Calculated properties

When NiSi₂ (space group #225) is calculated with GFN1-xTB (tight binding), the atomic volume is 15 Å^3/atom. When it is measured, the volume is 13.17 Å³/atom (diffraction).